Calculated properties

potassium niobium oxide (KNbO3) (Amm2)
functional: GW (G0W0 from PBEsol)
calculated direct band gap: 4.384 eV

Mg2Cd4S3Se3 (P3m1)
functional: rSCAN
calculated direct band gap: 1.660 eV

cubic perovskite cesium lead tribromide, under 2 GPa pressure
functional: GW (G0W0 from PBE)
calculated direct band gap: 2.299 eV

cubic CsPbF3 (Pm-3m)
functional: HSE06@PBE
calculated direct band gap: 3.956 eV

AlIn2ScO6 (R3)
functional: GGA-PBE
calculated direct band gap: 3.052 eV

wurtzite Si0.5Ge0.5
functional: HSE
calculated direct band gap: 1.046 eV

c-sodium tetraselenophosphate
functional: HSE06+D3(BJ)
calculated direct band gap: 1.986 eV

B1 table salt
functional: HSE06@PBE
calculated direct band gap: 6.513 eV
experiment: band gap 9.0 eV

GeO2 (C2221)
functional: PBE+D3(BJ)
calculated direct band gap: 3.524 eV
experiment: GeO2 (rutile, P42/mnm): band gap 4.68 eV (10 K, optical absorption)

PZT 50/50 (Pb2ZrTiO6) (P4mm)
functional: HSE
calculated direct band gap: 4.175 eV

silver lead pyrophosphate (Ag2PbP2O7) (P-1), under uniaxial strain of -3% in the [100] direction, other dimensions fixed
functional: GGA-PBEsol
calculated direct band gap: 2.110 eV

Al3PAs2 (Cmc2_1), +1.5% axial strain in the [010] direction
functional: rSCAN
calculated direct band gap: 2.300 eV

VGaS4 (Cmcm)
functional: HSE
calculated direct band gap: 1.421 eV

BiAlSc2O6 (R3), (0001) plane strained biaxially by +2%
functional: HSEsol
calculated direct band gap: 3.699 eV

ordered W0.5Mo0.5S2 (Pm)
functional: HSE
calculated direct band gap: 2.140 eV
experiment: W0.5Mo0.5S2 (alloy, 2H, P63/mmc): smallest direct gap 1.94 eV (80 K, reflectance spectroscopy)

TiSi3O8 (P-4m2)
functional: PBEsol+D3(BJ)-ATM
calculated direct band gap: 4.307 eV